Calculated properties

Task: estimate the PET-OMat-S (machine-learned potential) result for L12 Fe3Ga (Pm-3m) (-2.4% uniaxial strain along [001], other dimensions held) (remark: without LO-TO splitting).
Answer: top zone-centre optical mode 294 cm-1

Q: What does GGA-PBEsol give for LiInO2 (I41/amd) (-1.2% biaxial strain in the (001) plane) (remark: without LO-TO splitting)?
A: The top zone-centre optical mode is 578 cm-1.

Q: What does PBE+D3(BJ) give for HfPtSe4 (P2/m) (remark: without LO-TO splitting)?
A: The top zone-centre optical mode is 224 cm-1.

Q: What does PET-OMat-S (machine-learned potential) give for Mn₃Co₃AsP₂ (P6̄) (remark: without LO-TO splitting)?
A: The top zone-centre optical mode is 392 cm-1.

Q: What does PET-OMat-S (machine-learned potential) give for Fe2CoNi (P4/mmm) (remark: without LO-TO splitting)?
A: The top zone-centre optical mode is 253 cm-1.

Q: What does GGA-PBEsol give for HfGeN₂ (P4/mmm) (remark: without LO-TO splitting)?
A: The top zone-centre optical mode is 451 cm-1.

Task: estimate the GGA-PBEsol result for 2H-silicon carbide (under uniaxial strain of -1.5% in the [0001] direction, other dimensions fixed) (remark: without LO-TO splitting).
Answer: top zone-centre optical mode 851 cm-1
In experiments on unstrained SiC (3-layer polytype, F-43m), the highest zone-centre phonon is 795 cm⁻¹ (Raman).

Task: estimate the rev-vdW-DF2 result for IrSe2 (P-3m1) (remark: without LO-TO splitting).
Answer: top zone-centre optical mode 212 cm-1

Q: What does GGA-PBE give for cesium rubidium platinum chloride (Cs₃RbPt₂Cl₁₂) (P4̄m2) (remark: without LO-TO splitting)?
A: The top zone-centre optical mode is 318 cm-1.

Task: estimate the PET-MAD-S 1.6+D3(BJ) (machine-learned potential) result for a sheet of ZrSnS4 (+0.75% uniaxial strain in its plane, at right angles to a shortest lattice vector) (remark: without LO-TO splitting).
Answer: top zone-centre optical mode 353 cm-1

Task: estimate the GGA-PBEsol result for AlGaB₂N₄ (Amm2) (+2% axial strain in the [001] direction) (remark: without LO-TO splitting).
Answer: top zone-centre optical mode 934 cm-1

Task: estimate the r²SCAN result for AgCNS (P6₃mc) (remark: without LO-TO splitting).
Answer: top zone-centre optical mode 2247 cm-1
When AgCNS (C2/c) is measured, the highest zone-centre phonon is 2150 cm⁻¹ (powder, Raman).

Q: What does GGA-PBEsol give for cesium peroxide (Immm) (remark: without LO-TO splitting)?
A: The top zone-centre optical mode is 837 cm-1.
In the lab, it shows a highest zone-centre phonon of 742.5 cm⁻¹ (powder, Raman).

Task: estimate the GGA-PBEsol result for AuAgHg2 (Fm-3m) (remark: without LO-TO splitting).
Answer: top zone-centre optical mode 111 cm-1

Q: What does SevenNet-l3i5 (machine-learned potential) give for GaAlSb2 (R3m) (-1.5% uniaxial strain along [0001]) (remark: without LO-TO splitting)?
A: The top zone-centre optical mode is 268 cm-1.

Task: estimate the rev-vdW-DF2 result for molybdenum zirconium selenide (MoZrSe₄) (P6̄m2) (+1% equibiaxial strain in (0001)) (remark: without LO-TO splitting).
Answer: top zone-centre optical mode 295 cm-1

Q: What does PET-OMAD-S (machine-learned potential) give for calcium cadmium oxide (CaCdO₂) (P4/mmm) (remark: without LO-TO splitting)?
A: The top zone-centre optical mode is 396 cm-1.

Q: What does GGA-PBE give for intermetallic YZr (P6̄m2) (remark: without LO-TO splitting)?
A: The top zone-centre optical mode is 134 cm-1.

Q: What does DFT-LDA give for mercuric bromide (P4₂/nmc) (-1% equibiaxial strain in (001)) (remark: without LO-TO splitting)?
A: The top zone-centre optical mode is 174 cm-1.

Task: estimate the PET-OMat-S (machine-learned potential) result for PbSi₂N₄ (P2₁/m) (remark: without LO-TO splitting).
Answer: top zone-centre optical mode 981 cm-1

Q: What does DFT-LDA give for intermetallic LiRh (P6̄m2) (remark: without LO-TO splitting)?
A: The top zone-centre optical mode is 464 cm-1.

Q: What does SevenNet-0 (machine-learned potential) give for HfNbCN (P4/mmm) (+1% equibiaxial strain in (001)) (remark: without LO-TO splitting)?
A: The top zone-centre optical mode is 472 cm-1.

Q: What does DFT-LDA give for indium aluminum antimonide (InAlSb₂) (P4̄m2) (-1.5% equibiaxial strain in (001)) (remark: without LO-TO splitting)?
A: The top zone-centre optical mode is 320 cm-1.

Task: estimate the r²SCAN result for intermetallic PdRu₃ (Pm3̄m) (remark: without LO-TO splitting).
Answer: top zone-centre optical mode 211 cm-1